Formula & Space group & Case & Method & Remark & Result & experimental value \\
\hline
alpha-germanium(II) telluride & - & at 1 GPa & r²SCAN & - & (V − V$_0$)/V$_0$ -3.078 % & - \\
monoclinic ordered ZnS$_{0.5}$Se$_{0.25}$Te$_{0.25}$ & Cm & - & LDA & - & speed of sound (shear waves, polycrystal) 2.462 km s⁻¹; θ$_D$ from elastic constants 294.8 K & - \\
hexagonal titanium monosulphide & P$\bar{6}$m2 & - & r²SCAN & - & density of states within about 0.2 eV of the Fermi energy 0.163 states/eV per atom; mean Fermi speed 2.416 10⁵ m/s & - \\
orthorhombic Co$_4$ZrTaSi$_4$ & Cmmm & -1.6% biaxial strain in the (001) plane & PET-MAD-S 1.6 (machine-learned potential) & - & strain energy 8.817 meV atom⁻¹; average in-plane normal stress (+ tensile, − compressive) -6.965 GPa & - \\
rhombohedral Cs$_3$Rb$_2$AuSb$_2$ & R$\bar{3}$m & - & rev-vdW-DF2 & - & computed minimum direct band gap 1.211 eV & - \\
orthorhombic Cu$_2$SiO$_3$ & Cmc2$_1$ & - & SevenNet-0 (machine-learned potential) & doubtful & min. optical phonon freq. at Γ (imag. as negative) 35.88 cm^-1 & - \\
Cu2ZnSiS2Se2 & Fmm2 & - & PET-MAD-S 1.6 (machine-learned potential) & - & E$_{form}$ -0.59 eV atom⁻¹ & - \\
triclinic MnScAlS$_2$Se$_2$ & P1 & - & LDA & - & computed E$_{gap}$ 1.28 eV & - \\
tetragonal bismuth antimonate & I4$_1$/a & - & AM05 & - & computed E$_{gap}$ 2.48 eV & - \\
orthorhombic AgCuAu$_2$ & Pmm2 & - & PBEsol & - & Voigt-Reuss-Hill Poisson ratio ν$_{VRH}$ 0.394; polycrystalline longitudinal sound velocity 3.679 km s⁻¹; speed of sound (shear waves, polycrystal) 1.540 km s⁻¹; θ$_D$ from elastic constants 207.4 K & - \\
gamma-Si3N4 & Fd-3m & +0.8% uniaxial strain along [001] & r²SCAN & without LO-TO splitting & highest Γ-point phonon frequency 977 cm^-1 & unstrained Si3N4 (P63/m): highest zone-centre phonon = 1047 cm⁻¹ (Raman) \\
BaAg2SiTe3Se & Cm & - & HLE16 & - & hole effective mass (harmonic mean over directions) 0.556 m₀ & - \\